HSE06@PBE run on ZnInGaO4 (space group Imma) finished: calculated band gap = 3.0 eV [experiment: ZnInGaO4 (R-3m): band gap 3.27 eV (powder, optical gap)]
PBE run on rutile ZnF2 (space group P42/mnm, #136) finished: calculated band gap = 3.5 eV [experiment: band gap 7.0 eV]
HSE06@PBE run on Sn3GeO4 (space group Cm), +2% uniaxial strain along [001] finished: calculated band gap = 1.0 eV
PBE run on Hf2TiO6 (space group P-3m1, #164), lattice parameters set to Hf2ZrO6 values finished: calculated band gap = 1.7 eV
LDA run on CdSnO2 (space group I4mm, #107) finished: calculated band gap = 0.7 eV
HSE06@PBE run on M'-YTaO4, (010) biaxial strain, ε_∥ = +2.4%, ε_⊥ = 0 finished: calculated band gap = 5.9 eV [experiment: YTaO4 (P2/c): optical gap 5.1 eV (at an unstated temperature, from absorption and luminescence, on a powder)]
r²SCAN run on Th2InH4 (space group I4/mcm), on the lattice of Th2AlH4 finished: calculated band gap = 0.0 eV
HSE06@PBE run on BeZnSeTe (space group P3m1, #156), (0001) biaxial strain, ε_∥ = +3%, ε_⊥ = 0 finished: calculated band gap = 2.1 eV
PBEsol run on KFeSSe (space group Cc, #9) (remark: not the ground state) finished: calculated band gap = 0.0 eV
PBEsol run on GaB12C2 (space group R-3m, #166), +2.4% [0001] uniaxial strain, lateral dimensions fixed finished: calculated band gap = 0.0 eV
PBE+D3(BJ) run on ZrTiSn2Se8 (space group P2/m, #10) finished: calculated band gap = 0.0 eV
r²SCAN run on PdPtGeSi (space group Pmn21, #31), lattice parameters set to PdNiGeSi values finished: calculated band gap = 0.0 eV
PBEsol run on ordered W0.75Mo0.25Te2 (space group Pm, #6), +2% (001) biaxial strain finished: calculated band gap = 0.0 eV
PBEsol run on Ti3IrSi4 (space group Pm, #6), uniaxially strained by -1.5% along [100] finished: calculated band gap = 0.0 eV
PBEsol run on Ca2Mg2OF6 (space group Pmmn, #59), -2% (001) biaxial strain finished: calculated band gap = 4.7 eV
revPBE run on Ni2NBr (space group P3m1, #156), at p = 5 GPa finished: calculated band gap = 0.0 eV
LAK run on LN-type ZnTiO3 finished: calculated band gap = 3.4 eV [experiment: ZnTiO3 (R-3): band gap 3.1 eV]
B3LYP run on Bi2Te3 (space group R-3m, #166) finished: calculated band gap = 0.9 eV [experiment: band gap 0.15 eV (rhombohedral tetradymite, spectroscopy)]
HSE06@PBE run on InAl2As3 (space group Imm2) finished: calculated band gap = 1.6 eV
PBEsol run on W3GeSi5 (space group Fmm2), +1.5% biaxial strain in the (001) plane finished: calculated band gap = 0.0 eV
revPBE run on TaVSe5 (space group I4mm, #107), at p = 2 GPa finished: calculated band gap = 0.0 eV
GFN1-xTB (tight binding) run on HfSi4C3Ge2 (space group I-4m2, #119) (remark: doubtful: it relaxed to a cell whose proportions differ from the given one's by over 8%) finished: calculated band gap = 0.0 eV
PBEsol run on ordered Sc0.5In0.5N (space group R-3m, #166), uniaxially strained by +3% along [1-100] finished: calculated band gap = 1.8 eV
r²SCAN+rVV10 run on Au7GeSi (space group P3m1, #156) finished: calculated band gap = 0.0 eV
rev-vdW-DF2 run on Si8C7Ge (space group P3m1, #156), at p = 4 GPa finished: calculated band gap = 0.0 eV
HSE06@PBE run on Rb2LiMoF6 (space group Fm-3m, #225) finished: calculated band gap = 4.2 eV
HSEsol run on YScO3 (space group Pm-3m, #221) finished: calculated band gap = 3.7 eV [experiment: YScO3 (amorphous): band gap 6.0 eV (film)]
r²SCAN run on CdSnS2 (space group R-3m) finished: calculated band gap = 0.4 eV
GLLB-SC run on ordered Sn0.5Ge0.5Te (space group R-3m, #166), +0.8% (0001) biaxial strain finished: calculated band gap = 0.4 eV
PBEsol run on Pb3Ti2SnO9 (space group P4mm), -0.75% biaxial strain in the (001) plane finished: calculated band gap = 1.6 eV
PBE run on ordered PbS0.5Se0.5 (space group Pmmm, #47) finished: calculated band gap = 0.4 eV [experiment: PbS0.5Se0.5 (alloy, Fm-3m): band gap 0.33 eV (300 K)]
PW91 run on Li2AuTl (space group F-43m, #216) finished: calculated band gap = 0.0 eV